First-principles data

Ta3W2Ge3B (P63/mcm) / PBE / ΔHf -0.24 eV per atom
ClDyO (P4/nmm) / PBE / ΔHf -3.09 eV per atom [measured: formation enthalpy -986.2 kJ/mol (powder, average of published experimental values)]
RbNaMoO4 (P3) / r2SCANh / ΔHf -2.22 eV per atom
AlKSe2 (I-42d) / PBE / ΔHf -1.11 eV per atom
Co2Na2O5 (Ccc2) / r2SCAN+rVV10 / ΔHf -1.28 eV per atom
I3PS (P21/m) / r2SCAN+D4 / ΔHf -0.05 eV per atom
CoSn2 (I4/mcm) / PBE / ΔHf -0.04 eV per atom
SrIr2GeSi (P4/nmm), no spin / r²SCAN / ΔHf -0.84 eV per atom
Bi2Br9K3 (P1) / r2SCAN+rVV10 / ΔHf -1.32 eV per atom
I6RuTc (R3) / r2SCAN+rVV10 / ΔHf -0.19 eV per atom
Y2Fe9Al8 (R-3m) / r²SCAN / ΔHf -0.32 eV per atom
MgTi3C2 (P63/mmc) / r²SCAN / ΔHf -0.72 eV per atom
KFeTaN3 (Cc) / r2SCAN+rVV10 / ΔHf -0.73 eV per atom
F4Pb (I41/a) / r²SCAN / ΔHf -2.05 eV per atom [measured: F4Pb (I4/mmm): formation enthalpy -225.1 kcal/mol (single crystal, 298 K)]
B3Ca5N6 (Im-3m) / r2SCAN+rVV10 / ΔHf -1.31 eV per atom
NaO4PbRb3 (P-1) / r²SCAN / ΔHf -1.37 eV per atom
BaSSe3Ta2 (Cmm2) / r2SCAN+rVV10 / ΔHf -1.39 eV per atom
LuHfPt2Pb (P42/mnm) / r²SCAN / ΔHf -1.00 eV per atom
Ga2NaPt4 (P42/mnm) / r²SCAN / ΔHf -0.58 eV per atom
ScSbO4 (I41/a) / r²SCAN / ΔHf -2.45 eV per atom
As10Ni3Sn10 (P3m1) / r²SCAN / ΔHf -0.04 eV per atom
Br4N2SrZr2 (P21/m) / r2SCAN+rVV10 / ΔHf -2.03 eV per atom
elpasolite Cs2CuF6K / PBE / ΔHf -2.31 eV per atom
Hf2Mg3S8Ta2 (Cm) / r²SCAN / ΔHf -1.48 eV per atom